Simulation summary

With DFT (r2SCAN), we obtain for Pt replacing In (Pt$_\text{In}$) in ε-indium sulphide (1 in 12) a lattice constant a of 6.573 angstrom, a unit-cell edge length c of 17.64 angstrom, an average distance from the dopant site to its 6 nearest neighbors of 2.452 angstrom and a lattice volume change on a per-atom basis of -1.382 %.
With DFT (LDA), we obtain for Mg replacing In (Mg$_\text{In}$) in TiIrRhIn (I$\bar{4}$m2) (1 in 8) (remark: doubtful: it includes the strain energy of another functional's geometry) a substitution energy E$_{sub}$ of -0.23 eV.
Calculations on the Li$_{2}$Cu$_{2}$TiS$_{4}$ (001) surface (I$\bar{4}$2m) (5.6 Å film) with hybrid DFT (HSE06) yield a CBM depth below vacuum of 2.11 eV.
With rev-vdW-DF2, we obtain for Cl replacing S (Cl$_\text{S}$) (6-fold site) in ScTl$_{2}$BiS$_{4}$ (P2/m) (1 in 16) (remark: doubtful: it includes the strain energy of another functional's geometry) a substitution energy E$_{sub}$ of -0.06 eV.
With rev-vdW-DF2, we obtain for the Sr$_{2}$Bi$_{2}$O$_{2}$Se$_{3}$ (010) surface (C2/m) (6.1 Å film) a workfunction of 3.76 eV.
Measurements on undoped LaGaOS2 (Pbcm) find a band gap of 3.0 eV (diffuse reflectance). With hybrid DFT (HSE06), we obtain for As replacing O (As$_\text{O}$) in LaGaOS$_{2}$ (Pbcm) (1 in 8) a calculated maximum bandgap in the neighbourhood of the Fermi energy of 1.545 eV, a calculated gap between the highest occupied and lowest unoccupied levels of 1.121 eV, a net spin magnetisation per cell of 1 Bohr magnetons and a largest on-site spin moment of 0.313 Bohr magnetons.
With r2SCAN+SOC, we obtain for the Hf$_{2}$GaC (11$\bar{2}$0) surface (R$\bar{3}$m) (4.9 Å film) a workfunction of 3.53 eV.
Calculations on Pb replacing Ca (Pb$_\text{Ca}$) in davemaoite (monocalcium silicate) (Pm$\bar{3}$m) (12.5% Pb) with DFT (PBEsol) yield a calculated maximum bandgap in the neighbourhood of the Fermi energy of 3.740 eV and a calculated gap between the highest occupied and lowest unoccupied levels of 3.740 eV.
Calculations on a neutral Ta-on-Hf antisite defect (Ta$_\text{Hf}$) (site 1 of 2) in Hf$_{3}$TaSe$_{8}$ (P$\bar{3}$m1) (36-atom cell) with r2SCAN+D3(BJ) yield a mean outward NN displacement Δr around the defect of -0.042 angstrom and a maximum host-atom displacement of 0.047 angstrom.
Calculations on a neutral Ti vacancy (site 1 of 3) in HfTi5Ga6 (Immm) (36-atom cell, from the pure elements) with MACE-MPA-0 (machine-learned potential) yield an energy of formation of 1.57 eV.
Calculations on LiCd$_{2}$GaS$_{4}$ (I$\bar{4}$2m) with DFT (r2SCAN) yield an incompressibility of 53 GPa.
With DFT (PBEsol), we obtain for BaSr$_{2}$Fe$_{2}$O$_{6}$ (I4/mmm) (remark: not the ground state) a single-crystal elastic constant C13 of 65.18 GPa, a single-crystal elastic constant C33 of 208.2 GPa, a single-crystal elastic constant C44 of 57.31 GPa, a largest on-site spin moment of 3.225 Bohr magnetons, a Poisson's ratio (Hill) of 0.241 and a v$_{L}$ (polycrystal) of 5.546 km/s.
Calculations on the La$_{2}$AuCu (100) surface (Pmn2$_{1}$) (9.3 Å film) with HSE12 yield a workfunction of 3.09 eV.
With DFT (r2SCAN), we obtain for the RbAuC$_{2}$ (110) surface (P4/mmm) (15.8 Å film) an IP of 4.78 eV.
With DFT (r2SCAN), we obtain for Y$_{2}$Ni$_{2}$Se (R$\bar{3}$m) a magnetic moment of 0.12 Bohr magnetons per atom.
Calculations on a neutral Ag vacancy in SrPdAg4 (F-43m) (24-atom cell) with r2SCAN+rVV10 yield a DOS near E$_{F}$ (about ±0.4 eV) of 0.289 states/eV per atom.
With WC, we obtain for TiGeSe4 (I41/a) a DOS near E$_{F}$ (about ±0.4 eV) of 0.379 states/eV per atom.
With MACE-MPA-0 (machine-learned potential), we obtain for the TaMoN (11$\bar{2}$0) surface (R3m) (7.4 Å film) a surface energy γ of 2.18 J/m^2.
Calculations on a thin (001)-oriented layer of LaSn (about 13 Å thick) with vdW-DF3-opt1 yield a workfunction of 3.35 eV.
Calculations on the CoAl$_{6}$Ge$_{2}$ (10$\bar{1}$0) surface (P$\bar{6}$2m) (11.5 Å film) with PET-OMat-S (machine-learned potential) yield a surface energy γ of 0.66 J/m^2.
Calculations on BaWO4 (C2/c) with HSEsol yield a calculated maximum bandgap in the neighbourhood of the Fermi energy of 6.337 eV and a calculated gap between the highest occupied and lowest unoccupied levels of 6.337 eV.
With DFT (PBEsol), we obtain for the Mg$_{2}$Au$_{4}$AgAl (11$\bar{2}$0) surface (R$\bar{3}$m) (6.8 Å film) a DOS near E$_{F}$ (about ±0.2 eV) of 0.366 states/eV per atom.
Calculations on Mo$_{3}$CP (Cmcm) with hybrid DFT (HSE06) yield a calculated band gap of 0.00 eV.
Calculations on Bi replacing Ti (Bi$_\text{Ti}$) in Ti$_{2}$GeN (P6$_{3}$/mmc) (25% Bi) with SCAN yield a DOS near E$_{F}$ (about ±0.4 eV) of 0.476 states/eV per atom.
With BEEF-vdW, we obtain for Au$_{15}$AgIn$_{4}$ (P4/mmm) a DOS near E$_{F}$ (about ±0.4 eV) of 0.327 states/eV per atom.
With DD-RSH-CAM, we obtain for P replacing O (P$_\text{O}$) (site 2 of 8) in Hf$_{3}$ZrO$_{8}$ (Pm) (1 in 16) a calculated gap between the highest occupied and lowest unoccupied levels of 2.095 eV, a net spin magnetisation per cell of 1 Bohr magnetons and a largest on-site spin moment of 0.449 Bohr magnetons.
With PBEsol+DMFT, we obtain for a neutral As-on-Fe antisite defect (As$_\text{Fe}$) in FeZrAs$_{2}$ (P4/nmm) (32-atom cell) a largest local d moment surviving at long times in the paramagnet of 0.497 Bohr magnetons and a largest unscreened (instantaneous) d-shell local moment of 1.800 Bohr magnetons.
With DFT (r2SCAN), we obtain for Na replacing Hf (Na$_\text{Hf}$) in HfNb$_{2}$C$_{2}$ (C2/m) (1 in 7) a substitution energy E$_{sub}$ of 4.36 eV.
With DFT (r2SCAN), we obtain for a neutral Se interstitial (Se$_\text{i}$) in Cr$_{4}$GeSe$_{8}$ (F$\bar{4}$3m) (26-atom cell, from the pure elements) an energy of formation of 1.96 eV.
With DFT (LDA), we obtain for the neutral Ni vacancy (V$_\text{Ni}$) in MnNi$_{2}$Al$_{4}$ (R$\bar{3}$m) (28-atom cell) a DOS near E$_{F}$ (about ±0.4 eV) of 0.603 states/eV per atom, a near-E$_{F}$ spin polarization of -46.19 %, a net spin magnetisation per cell of 6.967 Bohr magnetons and a largest on-site spin moment of 2.126 Bohr magnetons.
With BLYP, we obtain for the RhAuIn$_{4}$ (101) surface (P4/mmm) (14.8 Å film) (remark: doubtful: it includes the strain energy of another functional's geometry) a surface energy γ of 0.37 J/m^2.
With DFT (PBEsol), we obtain for a neutral Cu-on-Al antisite defect (Cu$_\text{Al}$) (8-fold site) in Co$_{3}$CuAl$_{4}$ (P4/mmm) (32-atom cell, from the pure elements) an energy of formation of 1.69 eV.